Calculated properties

compound  space group  system  method  remark  calculated energy band gap [eV]  observed
PtSn4  Ccce, orthorhombic  +2.25% [010]/[001] shear strain  HSE12s  -  0.00  unstrained PtSn4 (orthorhombic PtSn4 type, Ccce): band gap = 0 eV (metallic, no gap)
CrMn2Pt  Fm-3m, cubic  -  PBEsol+DMFT  -  0.00  -
Be4CdS5  P3m1, trigonal  -  WC  -  1.01  -
ScGaB2O6  R-3  -  GW (G0W0 from r²SCAN)  -  7.49  -
MoOBrCl3  P1, triclinic  -  r²SCAN0  -  2.56  -
MnAu3  Pm-3m, cubic  -  revTPSS  not the ground state  0.00  -
HfSn2Se6  R-3, rhombohedral  -  HSE06+D3  -  1.03  -
GaSCl  P21/m, monoclinic  -  HSE06+D3  -  4.00  -
CrRu2Pt6  C2/m, monoclinic  cell parameters taken from CrRu2Rh6  DFT (r2SCAN)  -  0.00  -
ZrSnS2Se2  Cm, monoclinic  biaxially strained by +3% in the (010) plane, cell otherwise fixed  r²SCANh  -  0.61  -
Pb4Cd4S7Se  P3m1, trigonal  -  hybrid DFT (HSE06)  -  1.60  -
C15H10O2  P-1, triclinic  -  GW (G0W0 from PBEsol)  -  3.61  -